Calculated properties

WV2 (P-3m1, #164) | DFT (r2SCAN) | TC 23 K | mean-field critical temperature 25 K | TCW 25 K | spin wave stiffness parameter Dsw 354 meV Å² | A_exch 1.6 pJ/m
Zn5Pt2Ti4 (P2/m, #10) | DFT (r2SCAN) | TC 142 K
Sn3ZrLa4 (I4/mcm, #140) | DFT (r2SCAN) | TC 120 K | mean-field critical temperature 347 K | TCW 347 K | total magnon bandwidth W_mag 241 meV | spin wave stiffness parameter Dsw 204 meV Å² | A_exch 0.79 pJ/m
Co2PbTlBr8 (R-3, #148) | DFT (r2SCAN) | TC 34 K | mean-field critical temperature 47 K | TCW 47 K | spin wave stiffness parameter Dsw 37 meV Å² | A_exch 0.28 pJ/m
Ni9La2Sb (Cmmm, #65) | DFT (r2SCAN) | TC 44 K | mean-field critical temperature 60 K | TCW 60 K | total magnon bandwidth W_mag 34 meV
RuSrBa2O6 (Fm-3m, #225) | DFT (r2SCAN) | TC 88 K
Fe4NiMgO8 (C2/m, #12) | DFT (r2SCAN) | TC 714 K | mean-field critical temperature 992 K | TCW -1100 K | total magnon bandwidth W_mag 145 meV | spin wave stiffness parameter Dsw 2090 meV Å² | A_exch 11 pJ/m
ZrTiMn (Imma) | DFT (r2SCAN) | TC 426 K | mean-field critical temperature 501 K | TCW 501 K | total magnon bandwidth W_mag 157 meV
MnZr6Si2 (P-62m, #189) | DFT (r2SCAN) | TC 289 K | mean-field critical temperature 442 K | TCW 442 K | spin wave stiffness parameter Dsw 575 meV Å² | A_exch 2.8 pJ/m
Y9Al3N2 (P-3m1) | DFT (r2SCAN) | TC 9.8 K
MnMgSbO6 (P-31c, #163) | DFT (r2SCAN) | TC 298 K | mean-field critical temperature 362 K | TCW 362 K | total magnon bandwidth W_mag 122 meV | spin wave stiffness parameter Dsw 490 meV Å² | A_exch 4.1 pJ/m
Rh2Ni (Cmcm, #63) | DFT (r2SCAN) | TC 481 K | total magnon bandwidth W_mag 774 meV
CoHfSi (Pnma, #62) | DFT (r2SCAN) | TC 139 K | mean-field critical temperature 235 K | TCW 235 K | total magnon bandwidth W_mag 291 meV
CoHfBC (P4/nmm, #129) | DFT (r2SCAN) | TC 6.1 K | mean-field critical temperature 13 K | total magnon bandwidth W_mag 95 meV
SrY3Fe (Pm-3m) | DFT (r2SCAN) | TC 173 K | mean-field critical temperature 213 K | TCW 213 K | total magnon bandwidth W_mag 111 meV
V3Br7Cl (P3m1, #156) | DFT (r2SCAN) | TC 76 K | mean-field critical temperature 111 K | TCW 111 K | total magnon bandwidth W_mag 37 meV | spin wave stiffness parameter Dsw 78 meV Å² | A_exch 0.77 pJ/m
Pd3FeSc4 (P4/mmm, #123) | DFT (r2SCAN) | TC 694 K | mean-field critical temperature 973 K | TCW 973 K | total magnon bandwidth W_mag 618 meV
BaAlV2O8 (P-3m1) | DFT (r2SCAN) | TC 79 K | spin wave stiffness parameter Dsw 446 meV Å² | A_exch 0.99 pJ/m
Ni2In-type europium dihydride | r2SCAN+U | TC 64 K | mean-field critical temperature 87 K | TCW 87 K | total magnon bandwidth W_mag 13 meV; vs expt.: EuH2 (Pnma): Curie temperature 16.2 K, Curie-Weiss temperature 25 K (polycrystal, inverse susceptibility)
Co4Si (I4/m) | DFT (r2SCAN) | TC 970 K | mean-field critical temperature 1350 K | TCW 1350 K | total magnon bandwidth W_mag 667 meV | spin wave stiffness parameter Dsw 391 meV Å² | A_exch 19 pJ/m
Cu5ZrY4 (P4/mmm, #123) | DFT (r2SCAN) | TC 73 K
Pt2Zn2O7 (Fd-3m, #227) | DFT (r2SCAN) | TC 150 K | spin wave stiffness parameter Dsw 403 meV Å² | A_exch 2.3 pJ/m
Sn3MgSc5 (P6_3/mcm, #193) | DFT (r2SCAN) | TC 329 K | spin wave stiffness parameter Dsw 529 meV Å² | A_exch 2.9 pJ/m
InAgLa2 (Fm-3m, #225) | DFT (r2SCAN) | TC 26 K